Calculated properties

Compound, Symmetry, System, Functional, Remark, Electron affinity [eV], observed
wurtzite ZnTe, P63mc, "(10-10) surface, 11.1 Å film", HSE06@PBE, -, 3.1, "ZnTe (cubic, F-43m): electron affinity = 3.5 eV"
(10-10)-oriented 4H-Ge surface, -, "film thickness: 10.4 Å, termination: H", r²SCAN, -, 3.5, -
orthorhombic SnO, "Pmn21, #31", "two-dimensional structure, 1 monolayer", optB86b-vdW, -, 3.0, "SnO (P4/nmm): electron affinity = 3.8 eV (printed film about 4 nm thick, UPS)"
(11-20)-oriented trigonal ordered Mg0.5Zn0.5O surface, "P3m1, #156", film thickness 9.9 Å, HSE06@PBE, -, 3.5, -
WS2, P63/mmc, "sheet, 3 layers", r²SCAN+rVV10, -, 4.1, "WS2 (R3m): electron affinity = 3.62 eV (film, 1 layer, inverse photoemission with UPS)"
(010)-oriented monoclinic BaSeS surface, "Cc, #9", film thickness 4.9 Å, PBE+D3, -, 3.6, -
(100)-oriented orthorhombic ordered Mg0.5Zn0.5F2 surface, "Cmmm, #65", film thickness 6.7 Å, HSE06@PBE, -, 4.4, -
rutile SnO2, P42/mnm, "(100) surface, 7.2 Å film", HSE06@PBE, -, 6.2, SnO2 (P42/mnm): electron affinity = 4.8 eV
(11-20)-oriented rhombohedral ordered In0.5Al0.5Sb surface, "R3m, #160", film thickness 6.8 Å, revTPSS, -, 4.6, -
(110)-oriented tetragonal SiSe2 surface, "I-42d, #122", film thickness 10.0 Å, r²SCAN, -, 4.2, -
matlockite-type CaHBr, -, "two-dimensional structure, 1 monolayer", LDA, -, 3.0, -
(010)-oriented monoclinic GaAlS3 surface, "C2/m, #12", film thickness 3.6 Å, GGA-PBEsol, -, 4.2, -
(001)-oriented Si surface, -, "film thickness: 9.6 Å, termination: H", AM05, -, 3.8, -
(010)-oriented polar orthorhombic HfO2 surface, "Pca21, #29", film thickness 15.2 Å, HSE06@PBE, -, 3.0, HfO2 (phase not stated): electron affinity = 2.5 eV
hexagonal HfSSe, "P63mc, #186", "two-dimensional structure, 1 monolayer", vdW-DF-cx, doubtful, 5.7, -
(11-20)-oriented rhombohedral ordered In0.8Al0.2P0.6Sb0.4 surface, "R3m, #160", film thickness 8.6 Å, GGA-PBEsol, -, 4.0, -